* MgGeO2 [P6_3mc]: r2SCAN+rVV10 enthalpy of formation -1.73 eV per atom
* SrCuYS3 [Cmcm]: r2SCAN cell volume per atom 21.8 Å^3/atom
* NbPt2 [Immm], +1.6% biaxial strain in the (001) plane, other dimensions held: PET-MAD-S 1.6 (machine-learned potential) E_strained − E_unstrained 11.74 meV/atom, average of the two in-plane principal stresses (tension taken as positive) 7.105 GPa
* ordered MgSe0.25Te0.75 [R3m]: N12 (remark: doubtful: it includes the strain energy of another functional's geometry) enthalpy of formation -0.73 eV per atom
* SrCaPd2O6 [Amm2]: r2SCAN (remark: without LO-TO splitting) highest optical phonon frequency at Γ 633 1/cm
* La3PSe2 [C2/m]: HSEsol near-Fermi-level density of states (DOS, window half-width ≈ 0.4 eV) 0.365 states/eV per atom
* Cd2Mg2S3Se [Pmm2]: sX-LDA theoretical Eg (direct) 2.320 eV
* Hf4S3Se3Te2 [P3m1]: r2SCAN+rVV10 (remark: without LO-TO splitting) highest optical phonon frequency at Γ 301 1/cm
* lithium niobate-type zinc metagermanate, -2% axial strain in the [11-20] direction: rigid-ion Morse (force field) E_strained − E_unstrained 3.965 meV/atom, uniaxial tensile stress (negative in compression) -6.740 GPa
* CoNiAl5 [Cm]: MACE-MPA-0 (machine-learned potential) enthalpy of formation -0.23 eV per atom
* Sr2IrNiO6 [Fm-3m]: MACE-MPA-0 (machine-learned potential) maximum phonon frequency at Γ (simulation cell) 754.0 1/cm
* Zn3Si [Pmm2]: PET-MAD-S 1.6 (machine-learned potential) cell volume per atom 14.9 Å^3/atom
* PbSe2 (lead diselenide) [I4/mcm]: optB88-vdW lowest zone-center optical phonon frequency (negative if imaginary) -29.42 1/cm
* SnSi2 [C2/m]: evGW0@r2SCAN theoretical Eg (direct) 1.092 eV
* Ga3AlN3As [Pm], +2.4% isotropic strain within the (001) plane: SevenNet-0 (machine-learned potential) cell volume per atom 14.4 Å^3/atom
* Mg2Zn3S4Se [R3m]: PET-OMAD-S (machine-learned potential) enthalpy of formation -1.02 eV per atom
* RbK2Ag3Sb2 [R-3m]: WC (remark: doubtful: it includes the strain energy of another functional's geometry) mixing enthalpy with respect to R-3m K3Ag3Sb2 and R-3m Rb3Ag3Sb2 -11.86 meV/atom
* ordered Pt4Sn0.5Ge0.5 [C2/m]: BEEF-vdW theoretical bandgap 0.00 eV
* NbW3 [P4_2/mmc]: PET-MAD-S 1.6 (machine-learned potential) cell volume per atom 16.6 Å^3/atom
* TeSe2 [C2]: SevenNet-l3i5+D3(BJ) (machine-learned potential) (remark: doubtful: it relaxed to a cell whose proportions differ from the given one's by over 8%) cell volume per atom 27.4 Å^3/atom
* CuAl [Cmme]: rVV10 cell volume per atom 13.8 Å^3/atom [expt.: CuAl (C2/m): volume 14.03 Å³/atom (diffraction)]
* Pb4GeTe5 [I4/mmm]: DSH theoretical bandgap 0.93 eV
* LiLa2RuO6 [C2/m]: HSE06 (remark: not the ground state) magnetic moment 0.30 μ_B/atom
* WZ indium phosphide, -1.5% isotropic strain within the (10-10) plane: PET-OMAD-S (machine-learned potential) cell volume per atom 25.0 Å^3/atom [expt.: unstrained InP (F-43m): volume 25.03 Å³/atom (diffraction)]